Computed values

Calculations on mitrofanovite Pt3Te4 with vdW-DF-C09 yield a density of states within about 0.2 eV of the Fermi level of 0.436 states/eV per atom. With LDA, we obtain for Cd6PtAg (Amm2, No. 38) a formation energy of -0.12 eV/atom. Calculations on RbBrF6 (rubidium hexafluorobromate) (R-3m, No. 166) (-1.5% biaxial strain in the (10-10) plane) with WC yield a lowest optical phonon at the zone centre (negative if imaginary) of -37.90 cm⁻¹. With r2SCAN+rVV10, we obtain for PdCuZn (I4mm, No. 107) (on the lattice of PdAuZn) a density of states within about 0.2 eV of the Fermi level of 0.325 states/eV per atom and a mean Fermi velocity of 7.798 10⁵ m/s. With r2SCAN+rVV10, we obtain for Nb5TiCN5 (P3m1, No. 156) a density of states within about 0.4 eV of the Fermi level of 0.413 states/eV per atom. Calculations on CsKIn2Cl6 (R3) with PBEsol yield a static dielectric constant of 11.9. With PET-MAD-S 1.6+D3(BJ) (machine-learned potential), we obtain for Ca4ZnHg3As4 (P1) a formation energy of -0.83 eV/atom. In experiments on ZnSiP2 (I-42d), the band gap is 2.1 eV (chalcopyrite). Calculations on chalcopyrite-type zinc silicon phosphide with HSE06 yield a calculated band gap of 2.01 eV. With r2SCAN, we obtain for LaIrIn3 (I4mm) (remark: doubtful: it relaxed to a cell whose proportions differ from the given one's by over 8%) a density of states within about 0.2 eV of the Fermi level of 0.567 states/eV per atom. With rVV10, we obtain for ScSb2Se2S2Br (C2/m, No. 12) (-2% uniaxial strain along [010]) an energy relative to the unstrained cell of 2.501 meV/atom and a uniaxial stress, positive in tension of -1.565 GPa. With HSE06, we obtain for Ca2N2F (C2/c) (on the lattice of Ba2N2F) a density of states within about 0.2 eV of the Fermi level of 0.163 states/eV per atom. Calculations on BaAgAu2Zn (I-4m2, No. 119) with optB86b-vdW yield a density of states within about 0.2 eV of the Fermi level of 0.436 states/eV per atom. With PBEsol, we obtain for Al5Sb3Se3 (Pmm2, No. 25) a volume of 28.0 Å³/atom. Calculations on BeCd4S5 (I-4, No. 82) with r2SCAN+D4 yield a volume of 22.4 Å³/atom. Calculations on Cs3O4F (I4/mmm, No. 139) with HSEsol yield a density of states within about 0.2 eV of the Fermi level of 1.030 states/eV per atom. With PBEsol, we obtain for V3HfCN3 (I4mm, No. 107) a density of states within about 0.2 eV of the Fermi level of 0.761 states/eV per atom, a shear modulus (Hill average) of 163.4 GPa, a Young's modulus (Hill average) of 415.8 GPa, an elastic constant C11 of 651.3 GPa, an elastic constant C12 of 129.5 GPa and an elastic constant C13 of 166.2 GPa. Calculations on Cs2LiSb (F-43m, No. 216) with PBEsol yield a density of 4.496 g/cm³, a mean distance to the nearest neighbour of 3.617 Å, a lattice constant a of 8.353 Å and a mean distance from the Cs site to its 8 nearest neighbours of 3.617 Å. With GFN1-xTB (tight binding), we obtain for In3PAs2 (P63mc, No. 186) a bulk modulus of 58 GPa. With LDA, we obtain for MgVN2 (R-3m, No. 166) a volume of 8.8 Å³/atom. Calculations on MgY2GeN4 (I-42m, No. 121) with MS2 (remark: doubtful: it includes the strain energy of another functional's geometry) yield a formation energy of -0.94 eV/atom. In experiments on In0.75Ga0.25P (P63mc), the band gap is 1.6 eV (nanostructure, 10 K, photoluminescence assigned to band-to-band emission). With GW (G0W0 from HSE06), we obtain for In3GaP4 (P-4m2, No. 115) a calculated band gap of 1.72 eV. With SevenNet-l3i5 (machine-learned potential), we obtain for Eu2NiPdZn2Al4 (Amm2, No. 38) a shear modulus (Hill average) of 25.01 GPa, a Young's modulus (Hill average) of 67.58 GPa, a highest zone-centre vibration of the computed cell of 322.6 cm⁻¹, an energy of mixing from EuNiZnAl2 and EuPdZnAl2 in the I4mm structure of -1.674 meV/atom, a Poisson's ratio (Hill average) of 0.351 and a longitudinal speed of sound in a polycrystal of 4.257 km/s. Calculations on CaCu4Tl (F-43m, No. 216) with PBEsol yield a density of states within about 0.2 eV of the Fermi level of 0.483 states/eV per atom, a shear modulus (Hill average) of 42.29 GPa, a Young's modulus (Hill average) of 110.7 GPa, an elastic constant C11 of 140.7 GPa, an elastic constant C12 of 74.41 GPa and an elastic constant C44 of 49.79 GPa. Calculations on Ba3ZrSn2O9 (P-3m1) with r2SCAN yield a mean electron effective mass of 0.35 m_e.